First-principles data

AuInSnTe4 (I-4) by evGW0@r2SCAN -> theoretical energy gap 0.90 eV
IrRhZnAl (P4₂22) by r2SCAN -> volume per atom 13.3 Å^3/atom
Ti2Nb2CrN5 (R3m) by r2SCAN -> average DOS within approximately ±0.4 eV of the Fermi level 0.389 states/eV per atom, near-E_F spin polarization 1.35 %, largest local magnetic moment (spin contribution) 2.499 μB, relative energy taking the R3̄m atomic ordering with 29% unlike-species pairs as zero 7.911 meV per atom
IrNi₃Co₆Al₂ (P3m1), with the lattice vectors of IrNi₃Ag₆Al₂ by PBEsol -> magnetization M 1.02 μ_B/atom
La₂ScTe (R3̄m) by PBEsol -> average DOS within approximately ±0.2 eV of the Fermi level 1.298 states/eV per atom, average electron speed at the Fermi level 2.138 10⁵ m/s, G_H 17.50 GPa, aggregate Young's modulus Y (VRH) 45.84 GPa, second-order elastic constant C11 66.70 GPa, second-order elastic constant C12 18.46 GPa
CaAg₂Si₂ (I4/mmm), ε_biax = +2.4% in the (100) plane by PBEsol -> average DOS within approximately ±0.2 eV of the Fermi level 0.291 states/eV per atom, E(ε) − E(0) 11.51 meV per atom, average in-plane normal stress (+ tensile, − compressive) 3.916 GPa
Fe₂Al₃Ga (Fd3̄m) by PBEsol -> Poisson's ratio (Voigt–Reuss–Hill average) 0.283, speed of sound (longitudinal, polycrystalline) 6.745 km s⁻¹, speed of sound (shear waves, polycrystal) 3.709 km s⁻¹, Debye characteristic temperature from elastic data 521.0 K
Na2ThP2 (P-3m1) by PBEsol (remark: doubtful) -> hole effective mass (harmonic mean over directions) 1.105 m0
Ti₂CrIr₂CuGa₂ (P4̄m2), ordered P4̄m2 structure with 33% unlike-atom pairs by PBEsol+DMFT -> highest long-lived on-site d-electron moment in the paramagnetic (PM) phase 0.758 μB, instantaneous d-shell moment (maximum over sites) 1.988 μB, quasiparticle mass enhancement 1.354
Pb2HfTiO6 (P4/mmm) by PBEsol -> formation enthalpy -2.50 eV atom⁻¹
SZO (Cmcm), P = 5 GPa by r2SCAN -> electron effective mass 0.62 m0
platinum(II,IV) oxide (Pm3̄n), -0.5% strain applied along the [001] axis by r2SCAN (remark: doubtful) -> average DOS within approximately ±0.4 eV of the Fermi level 0.618 states/eV per atom
NaZnP (P6̄m2) by RPA@r2SCAN -> formation enthalpy -0.51 eV atom⁻¹
La₂Fe₂O₃S₂ (I4/mmm), -2.4% strain applied along the [110] axis by r2SCAN -> unit cell dimension a 3.992 Å, lattice constant c 18.17 Å, ρ_calc 5.759 g/cm³, average nearest-neighbor distance ⟨d_NN⟩ 2.293 Å, shortest bond length from O to its first coordination sphere 1.996 Å, largest O–ligand distance in the first coordination shell 2.359 Å; vs experiment: unstrained La2Fe2O3S2 (body-centred tetragonal layered oxychalcogenide, I4/mmm): a = 4.044, c = 17.895 Å (300 K, neutron powder diffraction)
Mg₃InTe₄ (Cmmm) by PBEsol+SOC -> average DOS within approximately ±0.2 eV of the Fermi level 0.180 states/eV per atom
Ca₂MnS₃ (C2/m), P = 4 GPa by PBEsol (remark: doubtful) -> hole effective mass (harmonic mean over directions) 0.929 m0
Sc₅AgSe₈ (I4̄) by SCAN0 -> volume per atom 23.4 Å^3/atom
Sr₃Ga₂As₄ (C2/m) by PBEsol -> volume per atom 25.8 Å^3/atom
AuZnInSe₃ (Cm), with the lattice vectors of AgZnInSe₃ by PBEsol -> average nearest-neighbor distance ⟨d_NN⟩ 2.491 Å, Au-site bond length averaged over the 4 nearest neighbours 2.579 Å
Ca₂MgRhO₆ (R3̄) by PBEsol -> formation enthalpy -2.07 eV atom⁻¹
YNi₂B₂ (Fddd), -1% strain applied along the [001] axis by PET-MAD-S 1.6 (machine-learned potential) (remark: doubtful: it relaxed to a cell whose proportions differ from the given one's by over 8%) -> volume per atom 12.3 Å^3/atom
BTO (I4/m) by PBEsol -> volume per atom 15.0 Å^3/atom; vs experiment: BaTiO3 (R3m): volume 12.83 Å³/atom (diffraction)
CdHgBeTe₃ (I4mm), P = 1 GPa by PBEsol -> unit cell dimension a 4.095 Å, lattice constant c 17.26 Å, ρ_calc 8.087 g/cm³, average nearest-neighbor distance ⟨d_NN⟩ 2.757 Å, Be-site bond length averaged over the 6 nearest neighbours 2.807 Å
V₆GaRh (Pm3̄) by PBEsol -> formation enthalpy -0.29 eV atom⁻¹